DFT results

1. Al10CoRh3 (P63/mmc): r2SCAN volume 14.6 Å³/atom
2. Sb2SiTiZr4 (I4/mcm): r2SCAN volume 20.2 Å³/atom
3. AlNbPd6 (P4/mmm): r2SCAN volume 15.0 Å³/atom
4. Be4CdPt5 (P4/mmm): LDA volume 12.0 Å³/atom
5. BNbO4 (I-4): r2SCAN volume 17.7 Å³/atom [measured: BNbO4 (I41/amd): volume 8.81 Å³/atom (diffraction)]
6. BaNb2O7Rb2 (I4/mmm): r2SCAN+rVV10 volume 15.3 Å³/atom
7. CNY4 (Imma): r2SCAN+rVV10 volume 21.7 Å³/atom
8. AlMgSi (Pnma): PBEsol volume 17.5 Å³/atom
9. α-magnesium pyrovanadate (P21/c): r2SCAN volume 11.7 Å³/atom [measured: volume 11.74 Å³/atom (diffraction)]
10. Ga5Ir3 (P-4n2): r2SCAN volume 15.1 Å³/atom [measured: volume 15.05 Å³/atom (diffraction)]
11. O4PbTi (P2/c): HSE06 volume 11.7 Å³/atom
12. AsCa8Mo15O32 (C2): r2SCAN+U volume 13.7 Å³/atom
13. Pt5SiTl (P4/mmm): r2SCAN volume 16.2 Å³/atom
14. LiO6TaTe (R3): HSE06 volume 11.3 Å³/atom
15. P64V15W (C2): r2SCAN volume 16.5 Å³/atom
16. L12 Cu3Al (Pm-3m): r2SCAN volume 12.0 Å³/atom